Q: What does r2SCAN+U+rVV10 give for CuBr2·4H2O (No. 14)?
A: The V/N is 11.1 Å3/atom.

Task: estimate the r2SCAN result for Gd2C2Cl (No. 15).
Answer: V/N 18.4 Å3/atom

Task: estimate the r2SCAN result for Ce7Ni3 (P63mc).
Answer: V/N 24.7 Å3/atom

Task: estimate the r2SCAN+rVV10 result for AlMnRb2Se4 (No. 70).
Answer: V/N 30.4 Å3/atom

Task: estimate the r2SCAN result for Sn6Ir4Ba (No. 121).
Answer: V/N 22.3 Å3/atom

Q: What does r2SCAN give for AlGaAg (No. 12)?
A: The V/N is 17.3 Å3/atom.

Q: What does r2SCAN+U give for Sr2VB2O6 (No. 166)?
A: The V/N is 11.7 Å3/atom.

Q: What does r2SCAN give for Ba5Si2N6 (No. 19)?
A: The V/N is 18.9 Å3/atom.
When Ba5Si2N6 (P212121) is measured, the volume is 18.66 Å³/atom (diffraction).